First-principles data

At the HSE06 level, orthorhombic LaYCu₄Si₄ (space group Cmmm, No. 65) shows a computed band gap of 0.00 eV.
According to HSE06, B2 PdAl (space group Pm-3m) (+0.8% biaxial strain in the (001) plane) has a computed band gap of 0.00 eV.
According to LDA, monoclinic KSbF₄ (space group C2, No. 5) has a computed band gap of 4.28 eV.
At the rVV10 level, monoclinic C₈H₆S₂ (space group P2₁/c, No. 14) (-1.5% strain applied along the [001] axis) shows a computed band gap of 2.42 eV.
According to SCAN, Nb3Au2 (space group I4/mmm) (+1% biaxial strain in the (001) plane, other dimensions held) has a computed band gap of 0.00 eV.
At the PBE0-1/3 level, triclinic C₆H₁₄N₄O₄S₂ (space group P1̄, No. 2) shows a computed band gap of 5.12 eV.
At the HSE06+D3 level, monoclinic C₆H₄BrNO (space group P2₁/c, No. 14) (at 6 gigapascals) shows a computed band gap of 3.79 eV.
At the HSE06+D3 level, BiOF (space group R-3m) shows a computed band gap of 4.32 eV. Experimentally, BiOF (P4/nmm) has a band gap of 3.64 eV (optical gap).
According to HSE06, monoclinic BaBi₂ (space group P2₁/m, No. 11) has a computed band gap of 0.00 eV.
According to TASK, monoclinic C₆H₈N₂ (space group P2₁/c, No. 14) (at 4.5 gigapascals) has a computed band gap of 2.71 eV.
According to PBEsol+DMFT, monoclinic CoPSe (cobalt phosphoselenide) (space group P2₁/c, No. 14) has a computed band gap of 0.21 eV.
At the HSE06 level, trigonal ordered Ta₀.₅Nb₀.₅Pt₂ (space group P3̄m1, No. 164) shows a computed band gap of 0.00 eV.